Computed values

formula & symmetry & case & functional & remark & result & lab value \\
\hline
YLiGa & C2/m & - & r²SCAN & doubtful: two programs disagree under PBEsol & unit cell dimension b 4.781 Å & - \\
carbon dioxide & Cmce & under 0.5 GPa & r²SCAN+D3(BJ) & doubtful & unit cell dimension b 4.740 Å; c 6.409 Å & - \\
NOBr & Pnma & - & rVV10 & doubtful & unit cell dimension b 3.704 Å; first-shell ⟨d⟩ at the Br site 2.633 Å & - \\
C18H10Cl2 & P-1 & - & r²SCAN+D3(BJ) & - & unit cell dimension b 8.542 Å; c 19.44 Å; calculated density 1.602 g cm⁻³; ⟨d_NN⟩ 1.209 Å; distance from hydrogen to the closest atom in its first coordination shell 1.080 Å; longest H bond length in the first coordination shell 1.084 Å & a = 3.861, b = 8.664, c = 19.686 Å (single crystal, 293 K, single-crystal X-ray diffraction, on the paper's own axes) \\
Cd2CoC10N4O8H14Cl4 & P-1 & - & HSE & doubtful: two programs disagree under PBEsol & unit cell dimension b 8.306 Å & - \\
C6H4N2O4 & P21/c & - & HSE06+D3 & - & unit cell dimension b 5.421 Å; calculated density 1.681 g cm⁻³; ⟨d_NN⟩ 1.171 Å; distance from oxygen to the closest atom in its first coordination shell 1.221 Å; longest O bond length in the first coordination shell 1.224 Å & b = 5.461 Å (single crystal, single-crystal diffraction, on the paper's own axes) \\
CuBi2S3F & P21/m & +1% uniaxial strain along [010] & GGA-PBEsol & - & unit cell dimension b 3.930 Å & - \\
C6H5NO2 & P-1 & at 2 GPa & HSE06+D3 & doubtful: two programs disagree under rVV10 & unit cell dimension b 6.853 Å; c 7.111 Å; longest C bond length in the first coordination shell 1.491 Å & - \\
silicon monoselenide & Cmc21 & - & r²SCAN+rVV10 & doubtful: two programs disagree under rev-vdW-DF2 & unit cell dimension b 14.04 Å & - \\
elemental nitrogen & P21 & under 3 GPa & r²SCAN+D3(BJ) & - & unit cell dimension b 6.026 Å; calculated density 1.565 g cm⁻³; distance from nitrogen to the closest atom in its first coordination shell 1.106 Å; longest N bond length in the first coordination shell 1.106 Å; ΔV/V -23.50 % & N2 (α (cubic), Pa-3) at ambient pressure: density 1.0265 g/cm³ (low temperature) \\
CaBiF6 & C2/m & - & r²SCAN+D3(BJ) & doubtful & unit cell dimension b 8.160 Å & - \\
C26H12F2N2O4 & P21/c & under 2 GPa & HSE06+D3 & - & unit cell dimension b 8.469 Å; c 6.611 Å; calculated density 1.786 g cm⁻³; ⟨d_NN⟩ 1.193 Å; distance from hydrogen to the closest atom in its first coordination shell 1.079 Å; longest H bond length in the first coordination shell 1.082 Å & C26H12F2N2O4 (P21/c): a = 16.538, b = 8.393, c = 7.205 Å (single crystal, 295 K, single-crystal X-ray diffraction, on the paper's own axes) \\
C8H6N2O2Se4 & P-1 & -0.8% biaxial strain in the (100) plane & r²SCAN+D3(BJ) & - & unit cell dimension b 5.946 Å; c 10.56 Å; calculated density 2.770 g cm⁻³; ⟨d_NN⟩ 1.320 Å; distance from nitrogen to the closest atom in its first coordination shell 1.359 Å; longest N bond length in the first coordination shell 1.456 Å & - \\
Te2O2SeS & Pm & - & HSE06+D3 & - & unit cell dimension b 3.594 Å; c 7.759 Å; calculated density 5.406 g cm⁻³; ⟨d_NN⟩ 2.121 Å; cell angle beta (conventional cell) 97.13 degrees; distance from sulfur to the closest atom in its first coordination shell 2.487 Å & - \\
C7H12Cl6N6O6 & C2 & - & r²SCAN+D3(BJ) & - & unit cell dimension b 8.493 Å; c 5.966 Å; calculated density 1.873 g cm⁻³; ⟨d_NN⟩ 1.237 Å; cell angle beta (conventional cell) 98.77 degrees; distance from carbon to the closest atom in its first coordination shell 1.237 Å & a = 17.865, b = 8.465, c = 6.117 Å (single crystal, 295 K, single-crystal X-ray diffraction, on the paper's own axes) \\
Ca2Zn4AlSn3 & C222 & - & GGA-PBEsol & - & unit cell dimension b 11.44 Å; calculated density 5.573 g cm⁻³; ⟨d_NN⟩ 2.688 Å & - \\
GaNbF8 & Cmmm & - & HSE06+D3 & doubtful: two programs disagree under rev-vdW-DF2 & unit cell dimension b 8.062 Å & - \\
C6H4ClNO & P21 & under 1.5 GPa & r²SCAN+D3(BJ) & doubtful & unit cell dimension b 3.680 Å & - \\
C13H11Br2N2Sb & Cm & - & r²SCAN & - & unit cell dimension b 16.59 Å; calculated density 2.090 g cm⁻³; ⟨d_NN⟩ 1.291 Å; cell angle beta (conventional cell) 97.50 degrees; distance from nitrogen to the closest atom in its first coordination shell 1.327 Å; longest N bond length in the first coordination shell 1.354 Å & a = 7.781, b = 16.546, c = 5.573 Å (single crystal, 120 K, single-crystal X-ray diffraction, on the paper's own axes) \\
epsilon-Bi2O3 & Pccn & +2% uniaxial strain along [100] & r²SCAN & - & unit cell dimension b 12.66 Å; c 5.587 Å; calculated density 8.436 g cm⁻³; ⟨d_NN⟩ 2.118 Å; distance from bismuth to the closest atom in its first coordination shell 2.100 Å; longest Bi bond length in the first coordination shell 2.553 Å & Bi2O3 (Pccn): a = 4.955, b = 12.73, c = 5.585 Å (293 K, diffraction, on the paper's own axes); unstrained Bi2O3 (α (bismite), P21/c): density 9.371 g/cm³ (298 K, X-ray density) \\
CH4N2S & P21212 & at 0.5 GPa & r²SCAN+D3(BJ) & - & unit cell dimension b 7.743 Å; c 5.450 Å; calculated density 1.549 g cm⁻³; ⟨d_NN⟩ 1.140 Å; first-shell ⟨d⟩ at the S site 1.698 Å & - \\
silver(I) dicyanamide & Cmcm & - & r²SCAN & - & unit cell dimension b 6.050 Å; c 16.10 Å; calculated density 3.358 g cm⁻³; ⟨d_NN⟩ 1.333 Å; distance from silver to the closest atom in its first coordination shell 2.050 Å; longest Ag bond length in the first coordination shell 2.050 Å & - \\
C28H22O2S4 & P21/c & under 2 GPa & r²SCAN+D3(BJ) & doubtful: two programs disagree under rVV10 & unit cell dimension b 5.194 Å & C28H22O2S4 (P21/c): a = 10.771, b = 5.514, c = 20.877 Å (single crystal, 293 K, single-crystal X-ray diffraction, on the paper's own axes) \\
C2H6Zn & P21/c & - & HSE06+D3 & - & unit cell dimension b 6.827 Å; calculated density 1.768 g cm⁻³; ⟨d_NN⟩ 1.187 Å; cell angle beta (conventional cell) 119.4 degrees; distance from zinc to the closest atom in its first coordination shell 1.936 Å; longest Zn bond length in the first coordination shell 1.936 Å & b = 7.497 Å (single crystal, 150 K, single-crystal X-ray diffraction, on the paper's own axes) \\